Computed values

Calculations on ScAu₂Ga (Fm3̄m, no. 225) with r²SCAN yield a formation energy of -0.6 eV/atom.
With PBEsol, we obtain for SrAg₂SiS₄ (I222, no. 23) a bulk modulus of 55 GPa.
Calculations on ordered CdGe₀.₅Si₀.₅As₂ (I4̄, no. 82) with PBEsol yield a volume of 24 Å³/atom.
Calculations on Au2InSn (Pm) with PBEsol yield a formation energy of -0.2 eV/atom.
Calculations on Hf2ZrGa3Al6 (Fmmm) (at 4 GPa) with PET-OMat-S (machine-learned potential) (remark: without LO-TO splitting) yield a highest zone-center phonon of 339 cm-1.
With rVV10, we obtain for molybdenum diselenide (P6̄m2, no. 187) (remark: without LO-TO splitting) a highest zone-center phonon of 328 cm-1. Experiment gives MoSe2 (monolayer, P63/mmc) a highest zone-centre phonon of 355.1 cm⁻¹ (monolayer, 4 K, near-resonant Raman).
Calculations on LaCuGa₂ (R3̄m, no. 166) (using the LaAuGa₂ cell parameters) with HSE06 (remark: without LO-TO splitting) yield a highest zone-center phonon of 166 cm-1.
With PET-OMat-S (machine-learned potential), we obtain for NbVAg₈ (Cmmm, no. 65) a lowest optical phonon at the zone centre (negative if imaginary) of 60.73 cm⁻¹.